Within SOGGA, SnPb5S2Se4 (C2/m) is found to have a cell volume per atom of 26.7 A^3/atom.

Within DFT-PBEsol, N1 V2 Zn1 (R-3m) is found to have a θD^el of 605.1 K.

Within LAK, Br2 H1 K1 (I4/mcm) is found to have a hole eff. mass (directional harmonic avg.) of 1.066 mₑ.

ordered AlP0.6As0.4 (Imm2) was studied in DFT (LDA), where its cell volume per atom equals 20.9 A^3/atom.

Within PBEsol+D3, LaPbSbO6 (P312) (+1% biaxial strain in the (11-20) plane) is found to have a calculated Eg (direct) of 2.330 eV.

Within DFT-PBEsol, ordered Pb2MgS1.5Se1.5 (C2/m) is found to have an enthalpy of formation of -0.77 eV per atom.

Within PET-MAD-S 1.6 (machine-learned potential), Mo1 Ta3 W2 (P3m1) is found to have a second-order elastic constant C44 of 67.55 GPa, a ν (Hill average) of 0.327, a polycrystalline longitudinal sound velocity of 4.101 km s⁻¹, a shear sound speed (polycrystalline) of 2.080 km s⁻¹ and a θD^el of 270.9 K.

Within r²SCAN+rVV10, Cs2 F6 Pb1 (P-3m1) is found to have a cell volume per atom of 19.1 A^3/atom.

Within DFT-r2SCAN, In1 N1 Zr2 (P6_3/mmc) (+0.75% biaxial strain in the (0001) plane) is found to have an a-axis lattice constant of 3.316 Å, a lattice constant c of 14.81 Å, a crystal density of 7.330 g cm⁻³, a ⟨dNN⟩ of 2.490 Å, a distance from nitrogen to the closest atom in its first coordination shell of 2.281 Å and a maximum distance from N to its first-shell neighbors of 2.281 Å. Measurements on unstrained In1 N1 Zr2 (MAX phase, P63/mmc) find a = 3.27, c = 14.83 Å. Measurements on unstrained In1 N1 Zr2 (hexagonal, P63/mmc) find a density of 7.53 g/cm³ (X-ray density).

Within MACE-MPA-0 (machine-learned potential), BaAs2 (P21/m) (remark: doubtful: it relaxed to a cell whose proportions differ from the given one's by over 8%) is found to have a cell volume per atom of 30.1 A^3/atom. Measurements on BaAs2 (Pc) find a volume of 28.99 Å³/atom (diffraction).

Within DFT-r2SCAN, B1 magnesium sulfide is found to have a maximum zone-centre vibrational frequency of the computational cell of 239.2 cm^-1.

Within r²SCAN+SOC, barium zirconium sulfide (BaZrS3) (Cmmm) is found to have an enthalpy of formation of -2.11 eV per atom.